Ca2Ta2O7 (C2/m, monoclinic)
functional: r2SCAN meta-GGA
volume per atom: 16.2 Å³ per atom
lab value: Ca2Ta2O7 (Fd-3m): volume = 12.67 Å³/atom (diffraction)

Li2TlAsS4 (I-42m, tetragonal)
functional: DFT (PBEsol)
volume per atom: 21.7 Å³ per atom

MgCdHg2S4 (P4mm, tetragonal)
functional: BEEF-vdW
volume per atom: 21.3 Å³ per atom

Sr3V2O8 (R-3m, rhombohedral), -1.5% [1-100] uniaxial strain
functional: DFT (PBEsol)
volume per atom: 13.7 Å³ per atom
lab value: unstrained Sr3V2O8 (R-3m): volume = 14.10 Å³/atom (diffraction)

La2Au4AgSn3 (P-4m2, tetragonal)
functional: PET-OMat-S (machine-learned potential)
volume per atom: 24.3 Å³ per atom

ZrCoSi (P63mc)
functional: DFT (PBEsol)
volume per atom: 14.7 Å³ per atom

Mg2Ga (P-62c, hexagonal)
functional: DFT (PBEsol)
volume per atom: 19.7 Å³ per atom
lab value: volume = 20.15 Å³/atom (diffraction)

Au2AlGaO4 (R-3m, rhombohedral)
functional: HSE06 hybrid DFT
volume per atom: 11.6 Å³ per atom

In2CN2O2 (P6_3/mmc, hexagonal)
functional: WC
volume per atom: 12.4 Å³ per atom

Ag2O (Fd-3m)
functional: r2SCAN+rVV10
volume per atom: 34.8 Å³ per atom
lab value: Ag2O (Pn-3m): volume = 17.98 Å³/atom (diffraction)

CdCuZn2O4 (P2/m)
functional: DFT (PBEsol)
volume per atom: 10.6 Å³ per atom

Ir2Sn (Pnma, orthorhombic)
functional: DFT (PBEsol)
volume per atom: 15.9 Å³ per atom